First-principles data

formula & space group & case & experiment & method & remark & result \\
\hline
WMoO6 & R3m & at 2 GPa & - & revPBE0 & - & calculated smallest valence-to-conduction band gap at the same k-point 4.316 eV \\
tetragonal AlNaSiSe4 & #82 & lattice parameters set to AgAlSiSe4 values & - & hybrid DFT (HSE06) & - & calculated smallest valence-to-conduction band gap at the same k-point 3.856 eV \\
Ba2AuSb & Fm-3m & - & - & WC & - & calculated smallest valence-to-conduction band gap at the same k-point 0.902 eV \\
beta-trilithium antimonide & - & +1% biaxial strain parallel to (001) & Li3Sb (Fm-3m): smallest direct gap = 3.1 eV (film, optical) & GW (G0W0@PBE) & - & calculated smallest valence-to-conduction band gap at the same k-point 3.154 eV \\
FeIn3 & P42/mnm & - & - & hybrid DFT (HSE06) & doubtful: a missing or small moment may come from starting with too little spin, or none & calculated smallest valence-to-conduction band gap at the same k-point 0.862 eV; Hill shear modulus 54.63 GPa; Hill-averaged Young's modulus 135.8 GPa; second-order elastic constant C11 159.9 GPa; second-order elastic constant C12 52.84 GPa; second-order elastic constant C13 62.46 GPa \\
rhombohedral SnMgCl6 & #148 & - & - & DFT (PBEsol) & - & calculated smallest valence-to-conduction band gap at the same k-point 2.268 eV \\
triclinic CH2N4 & #1 & external pressure of 4 GPa & - & HSE06+D3(BJ) & - & calculated smallest valence-to-conduction band gap at the same k-point 6.898 eV \\
trigonal PtSnTiSe6 & #156 & (0001) plane strained biaxially by +3.6%, remaining dimensions unchanged & - & HSE06+D3(BJ) & doubtful: the gap is so narrow that the bands may be crossed or inverted & calculated smallest valence-to-conduction band gap at the same k-point 0.236 eV \\
monoclinic barium selenite (BaSeO3) & #11 & - & - & DFT (r2SCAN) & - & calculated smallest valence-to-conduction band gap at the same k-point 4.358 eV \\
tetragonal Cs2SeI4 & #139 & - & - & DSH & - & calculated smallest valence-to-conduction band gap at the same k-point 3.738 eV \\
LiNb3O8 & C2/c & - & LiNb3O8 (P21/c): band gap = 3.71 eV (powder, diffuse reflectance) & hybrid DFT (HSE06) & - & calculated smallest valence-to-conduction band gap at the same k-point 4.560 eV \\
1T-SnSe2 & P-3m1 & - & smallest direct gap = 1.62 eV (CdI2 type (C6), direct transition, optical absorption) & evGW0@r2SCAN & - & calculated smallest valence-to-conduction band gap at the same k-point 1.994 eV \\
trigonal GaBP2 & #156 & +2.4% biaxial strain parallel to (10-10) & - & hybrid DFT (HSE06) & - & calculated smallest valence-to-conduction band gap at the same k-point 1.680 eV \\
tetragonal beryllium telluride (BeTe) & #136 & - & BeTe (F-43m): smallest direct gap = 4.1 eV (298 K) & r2SCAN+rVV10 & - & calculated smallest valence-to-conduction band gap at the same k-point 2.505 eV \\
tetragonal aluminium monoxycarbide (Al2CO) & #122 & - & - & hybrid DFT (HSE06) & - & calculated smallest valence-to-conduction band gap at the same k-point 3.302 eV; directional harmonic mean hole mass ⟨1/m_h*⟩⁻¹ 1.219 m0 \\
trigonal Sn3GeS2Se6 & #156 & +1.6% biaxial strain parallel to (0001) & - & HSE06+D3(BJ) & - & calculated smallest valence-to-conduction band gap at the same k-point 1.219 eV; elastic strain energy 5.277 meV atom⁻¹; average in-plane stress (tensile positive) 2.247 GPa \\
tetragonal NbLa2AsO8 & #119 & -1% biaxial strain parallel to (100) & - & GW (G0W0@HSE06) & - & calculated smallest valence-to-conduction band gap at the same k-point 7.237 eV \\
rhombohedral ordered In0.75Al0.25P & #160 & - & In0.75Al0.25P (alloy, P63mc): band gap = 2.05 eV (nanostructure, 300 K, cathodoluminescence) & DFT (LDA) & - & calculated smallest valence-to-conduction band gap at the same k-point 0.838 eV \\
AuAlSnS4 & I-4 & - & - & r2SCAN+SOC & - & calculated smallest valence-to-conduction band gap at the same k-point 1.386 eV \\
orthorhombic SnIr3Ti3Li3Si2 & #44 & - & - & DFT (r2SCAN) & - & calculated smallest valence-to-conduction band gap at the same k-point 1.319 eV \\
GaGeP & P3m1 & +3% shear strain between [0001] and [11-20] & - & hybrid DFT (HSE06) & - & calculated smallest valence-to-conduction band gap at the same k-point 1.483 eV; elastic strain energy 3.008 meV atom⁻¹; τ_shear 1.509 GPa \\
Rb2K2BeAsP & R3m & -3% uniaxial strain along [11-20] & - & r2SCAN0 & - & calculated smallest valence-to-conduction band gap at the same k-point 2.437 eV \\
monoclinic In2TlRbCl4 & #10 & +3.6% biaxial strain parallel to (010) & - & DFT (LDA) & - & calculated smallest valence-to-conduction band gap at the same k-point 2.025 eV \\
c-boron nitride & - & +3.6% uniaxial strain parallel to [001] & BN (hexagonal (layered), P63/mmc): smallest direct gap = 6.42 eV (film, 300 K, photocurrent excitation spectroscopy) & hybrid DFT (HSE06) & - & calculated smallest valence-to-conduction band gap at the same k-point 10.27 eV; elastic strain energy 18.05 meV atom⁻¹; stress along the uniaxial loading direction (positive for tension) 27.83 GPa \\
Ba4Ge2SeS7 & P1 & - & - & SCAN & - & calculated smallest valence-to-conduction band gap at the same k-point 2.607 eV \\
trigonal Sn3TiC4 & #156 & - & - & HISS & - & calculated smallest valence-to-conduction band gap at the same k-point 3.031 eV \\
monoclinic Al3In3P5As & #8 & - & - & hybrid DFT (HSE06) & - & calculated smallest valence-to-conduction band gap at the same k-point 2.245 eV \\
rhombohedral ordered Rb0.5K0.5Br & #166 & - & - & hybrid DFT (HSE06) & - & calculated smallest valence-to-conduction band gap at the same k-point 5.430 eV \\
rhombohedral GaInSc2N4 & #160 & - & - & MS2 & - & calculated smallest valence-to-conduction band gap at the same k-point 1.731 eV \\
hexagonal carborundum (SiC) & #187 & +0.5% uniaxial strain parallel to [11-20] & unstrained SiC (3C, F-43m): smallest direct gap = 6.0 eV (298 K) & ωB97X & - & calculated smallest valence-to-conduction band gap at the same k-point 7.320 eV \\
NaPbIrH6 & P3m1 & - & - & mBJ & - & calculated smallest valence-to-conduction band gap at the same k-point 3.187 eV \\
tetragonal ordered Mg0.5Zn0.5S & #122 & under uniaxial strain of +3% in the [110] direction, other dimensions fixed & - & HISS & - & calculated smallest valence-to-conduction band gap at the same k-point 4.283 eV; elastic strain energy 6.565 meV atom⁻¹; stress along the uniaxial loading direction (positive for tension) 3.278 GPa \\